Computed values

[PET-OMAD-S (machine-learned potential)] Cd₃MgO₄ (No. 156), -1% axial strain in the [0001] direction: mean atomic volume = 15.1 Å³/atom
[rVV10] α-ZrNCl (No. 59): mean atomic volume = 19.8 Å³/atom [experimental value: ZrNCl (R-3m): volume = 17.29 Å³/atom (diffraction)]
[PBEsol] B1 GaN, at 10 GPa: Hill shear modulus = 176.0 GPa, aggregate Young's modulus Y (VRH) = 435.8 GPa, relative enthalpy ΔH vs. the P63/mmc polymorph = 100.7 meV/atom [experimental value: GaN (P63mc) at ambient pressure: shear modulus = 118 GPa, Young's modulus = 295 GPa (nanoindentation)]
[GFN1-xTB (tight binding)] PtSe₂, free-standing 2D crystal: directionally averaged hole effective mass (harmonic mean) = 2.032 m_e
[PBEsol] NbVC₂ (No. 123), same cell size and shape as TaNbC₂: elastic tensor component C13 = 88.24 GPa, elastic tensor component C33 = 472.3 GPa, elastic tensor component C44 = 160.9 GPa, Poisson's ratio (Hill) = 0.187, longitudinal wave speed cL in a polycrystal = 8.416 km s⁻¹, transverse wave speed cT in a polycrystalline solid = 5.224 km s⁻¹
[PBEsol] CuLiB₂C₂ (No. 44): density ρ = 3.993 g cm⁻³, average nearest-neighbor distance = 1.753 Å, lattice parameter along the a axis = 2.766 Å, length of lattice vector c = 4.732 Å, mean distance d_avg of the 18 nearest atoms from the Cu site = 2.575 Å
[PBEsol] InTlS₂-III, ε_biax = +1% in the (11-20) plane: lattice parameter along the a axis = 3.847 Å, length of lattice vector c = 14.79 Å, density ρ = 6.780 g cm⁻³, average nearest-neighbor distance = 2.764 Å, minimum distance from In to its nearest neighbors = 2.634 Å, largest In–ligand distance in the first coordination shell = 2.658 Å [experimental value: unstrained InTlS2 (P63/mmc): a = 3.83, c = 14.88 Å (X-ray diffraction)]
[MS2] GaInSe₂, free-standing 2D crystal: heat of formation = -0.53 eV per atom
[BLYP] Nb₃CP₂ (No. 155): mean atomic volume = 15.5 Å³/atom
[PBE] PdRh₂V₂ (No. 63): max. atomic spin moment ms = 0.770 μ_B
[PET-OMAD-S (machine-learned potential)] ZrSi₃C₂Ge₂ (No. 156): mean atomic volume = 14.7 Å³/atom
[PBE] PtCoB₂ (No. 38): theoretical band-gap energy = 0.00 eV
[EAM (force field)] Co10Pd5Ni (Pm) (remark: without LO-TO splitting): top zone-centre optical mode = 281 1/cm
[r2SCAN] CuNaH₂S₂ (No. 49): theoretical band-gap energy = 2.07 eV
[PET-OMat-S (machine-learned potential)] Cu2GaAl3 (Pmmm): lowest zone-center optical phonon frequency (negative if imaginary) = -52.76 1/cm
[LDA] Cd₄TeS₃ (No. 215): directionally averaged hole effective mass (harmonic mean) = 0.171 m_e